Computed values

Formula	Symmetry	experiment	Functional	Result
C10H22Cl2CuN2O8S2	P-1, no. 2	-	r2SCAN+rVV10	mean net atomic charge of N from Bader analysis -1.08 e; mean net atomic charge of H from Bader analysis 0.10 e; mean net atomic charge of Cu from Bader analysis 0.92 e; mean net atomic charge of C from Bader analysis 0.09 e; mean net atomic charge of O from Bader analysis -1.06 e; mean net atomic charge of S from Bader analysis 0.01 e
C18H20	P2_1/c, no. 14	-	r2SCAN+rVV10 shifted to the HSE06 gap	E_onset (direct absorption, α = 1/μm) 5.31 eV; theoretical absorption threshold measured from the band-gap energy 0.02 eV; E_onset (direct absorption, α = 10/μm) 5.38 eV; α_dir(589 nm) 0.00 per μm; maximum theoretical PV efficiency for a 0.5-micrometer-thick absorber (direct absorption only) 0.0 %
ZrNi5Zn7	Imm2, no. 44	-	DFT (r2SCAN)	Zr 4d contribution to N(EF) in states per eV per Zr atom 1.59; Ni 3d contribution to N(EF) in states per eV per Ni atom 0.60; Zn 3d contribution to N(EF) in states per eV per Zn atom 0.013
CsYZnCl6	P312, no. 149	-	r2SCAN+rVV10 shifted to the HSE06 gap	static refractive index n(0) 1.66; electronic dielectric constant 2.75; refractive index at a wavelength of 589 nm 1.68; optical birefringence (λ → ∞) 0.011; birefringence at 589 nm 0.013; Abbe number (νd) 41
Sr3ZnNiO6	R-3c	-	r2SCAN+U	bulk-to-shear modulus ratio 1.89; P-wave velocity VP 6.19 km s⁻¹; transverse speed of sound 3.45 km s⁻¹; mean sound velocity vm 3.84 km s⁻¹; characteristic Debye temperature Θ 488 K; κ_min 1.3 W m-1 K-1
LaCuSnSeS2	Cmcm	-	DFT (r2SCAN)	average atomic basin volume of lanthanum from Bader analysis 21.1 Å3; average atomic basin volume of copper from Bader analysis 13.8 Å3; average atomic basin volume of tin from Bader analysis 24.0 Å3; average atomic basin volume of selenium from Bader analysis 30.5 Å3; average atomic basin volume of sulfur from Bader analysis 28.8 Å3
UGeTe	I4/mmm, no. 139	-	DFT (r2SCAN)	total magnetic moment per atom 0.0 μB/atom
Hg3CrSe2F6	P-3m1, no. 164	-	r2SCAN+U+rVV10	formation energy relative to the convex hull 83 meV/atom; D_calc 6.97 g/cc; formation energy E_f calculated with spin–orbit coupling (SOC) -1.642 eV per atom
BaCa2SnBr8	P2/m, no. 10	-	r2SCAN+rVV10	Ca–Br nearest-neighbor distance 2.88 Å; Sn–Br nearest-neighbor distance 2.95 Å; Ba–Br nearest-neighbor distance 3.17 Å
cyanuric chloride	C2/c, no. 15	-	r2SCAN+rVV10 shifted to the HSE06 gap	refractive index at 589 nm for light polarized nearly perpendicular to the ab plane 1.54; refractive index at 589 nm in a direction 3° from the a axis 1.95; nb(589 nm) 1.96
Ti3Rh2Au	P4/mmm, no. 123	-	DFT (r2SCAN)	mean net atomic charge of Ti from Bader analysis 1.39 e; mean net atomic charge of Rh from Bader analysis -1.45 e; mean net atomic charge of Au from Bader analysis -1.27 e
KErMo2O8	Pbcn, no. 60	volume 15.14 Å³/atom (100 K, diffraction)	DFT (r2SCAN)	atomic volume 15 A^3/atom
SrLa3Mn3CrO12	R3, no. 146	-	r2SCAN+U	in-plane electron effective mass m*ab 1.0 m_0; electron effective mass along c 1.2 m_0
indium monotelluride	Pm-3m, no. 221	bulk modulus 90.2 GPa (8-coordinate, high-pressure phase); InTe (I4/mcm): density 6.29 g/cm³ (298 K)	r2SCAN+rVV10	shear elastic modulus 5.6 GPa; elastic modulus (E) 16.1 GPa; Poisson's ratio σ 0.44; D_calc 7.17 g/cc; bulk modulus (K) 46.3 GPa; universal anisotropy index (5G_V/GR + KV/KR − 6) 15
C6H14Cl2N2O2Zn	P-1	-	r2SCAN+rVV10	conduction-band effective mass 9.60 m_0
RhGaGe2	Cmcm	-	DFT (r2SCAN)	elastic constant C11 174 GPa; elastic constant C12 93.5 GPa; elastic constant C13 95.2 GPa; elastic constant C22 254 GPa; elastic constant C23 59.3 GPa; elastic constant C33 181 GPa